Calculations on silver iodate (AgIO3) [Pca21] with vdW-DF2 yield a volume of 17.5 Å³ per atom. Measurements on AgIO3 (Pca21) find a volume of 15.94 Å³/atom (diffraction).
Calculations on orthorhombic zinc silicon nitride with optB86b-vdW yield a volume of 10.4 Å³ per atom.
With PBE, we obtain for lutetium monosilicide (LuSi) [Cmcm] a volume of 20.0 Å³ per atom.
Calculations on Zr2Ga [I4/mcm] with optB86b-vdW yield a volume of 20.0 Å³ per atom. In the lab, it shows a volume of 20.39 Å³/atom (diffraction).
With r²SCAN, we obtain for monoclinic hafnia a volume of 11.4 Å³ per atom. Measurements on it find a volume of 11.53 Å³/atom (diffraction).
Calculations on manganese tetraboride (MnB4) [P21/c] with r2SCANh yield a volume of 7.1 Å³ per atom. Experiment gives MnB4 (C2/m) a volume of 7.33 Å³/atom (diffraction).
With PET-OMat (a learned potential that was trained on PBE), at its own relaxed structure and not DFT's, we obtain for CsCl-type RuGa a volume of 13.9 Å³ per atom. In experiments on RuGa (Pm-3m), the volume is 13.64 Å³/atom (diffraction).
Calculations on β-selenium tetrachloride with PET-MAD (a learned potential that was trained on r2SCAN), at its own relaxed structure and not DFT's yield a volume of 28.6 Å³ per atom. In the lab, SeCl4 (C2/c) shows a volume of 27.18 Å³/atom (diffraction).
Calculations on alunite (KAl3(SO4)2(OH)6) with r2SCANh yield a volume of 9.3 Å³ per atom. Experiment gives it a volume of 9.32 Å³/atom (diffraction).
Calculations on KInS2 [C2/c] with optB86b-vdW yield a volume of 27.9 Å³ per atom. Experiment gives KInS2 (C2/c) a volume of 27.91 Å³/atom (diffraction).
Calculations on SrBi2Nb2O9 [Cmc21] with rVV10 yield a volume of 14.2 Å³ per atom. When SrBi2Nb2O9 (Cmc21) is measured, the volume is 13.53 Å³/atom (diffraction).
With LAK, we obtain for yttrium chloride (YCl3) [C2/m] a volume of 30.8 Å³ per atom. When it is measured, the volume is 31.05 Å³/atom (diffraction).
Calculations on α-germanium telluride [R3m] with r2SCAN+rVV10, at 300 K with vibrations yield a volume of 27.5 Å³ per atom. Measurements on GeTe (Fm-3m) find a volume of 27.16 Å³/atom (diffraction).
Calculations on bct indium with r2SCAN, at 300 K with vibrations yield a volume of 27.2 Å³ per atom. Experimentally, it has a volume of 26.02 Å³/atom (diffraction).
Calculations on perovskite yttrium orthoferrite with vdW-DF2 yield a volume of 12.0 Å³ per atom. Measurements on it find a volume of 11.19 Å³/atom (diffraction).
With HSE06, we obtain for K2EuSiSe5 [P21/c] a volume of 29.4 Å³ per atom. Measurements on K2EuSiSe5 (P21/c) find a volume of 28.44 Å³/atom (171 K, diffraction).